Calculated properties

Within HSE06, FeAl2Si (P6_3/mmc) is found to have an electronic density of states near the Fermi level (within about 0.2 eV) of 0.229 states/eV per atom, a shear modulus (VRH average) of 75.14 GPa, a Young's modulus (Voigt–Reuss–Hill average) of 196.2 GPa, a C11 of 297.1 GPa, a C12 of 205.6 GPa and a C13 of 54.37 GPa. CuMnAs (P4/nmm) was studied in PBEsol (remark: not the ground state), where its electronic density of states near the Fermi level (within about 0.2 eV) equals 0.649 states/eV per atom, its degree of spin polarisation around EF equals -10.64 % and its maximum site-projected spin moment equals 2.781 μ_B. In the lab, CuMnAs (tetragonal Cu2Sb type, P4/nmm) shows an ordered moment of 3.6 μB (film, for Mn, 300 K, neutron diffraction). MgZr2Sn (P4/mmm) was studied in WC, where its electronic density of states near the Fermi level (within about 0.2 eV) equals 0.821 states/eV per atom and its mean magnitude of the group velocity on the Fermi surface equals 4.010 10⁵ m/s. Within PBEsol, Zr6AgP2 (P-62m) is found to have an electronic density of states near the Fermi level (within about 0.2 eV) of 0.871 states/eV per atom, a shear modulus (VRH average) of 60.28 GPa, a Young's modulus (Voigt–Reuss–Hill average) of 157.3 GPa, a C11 of 212.5 GPa, a C12 of 98.83 GPa and a C13 of 100.6 GPa.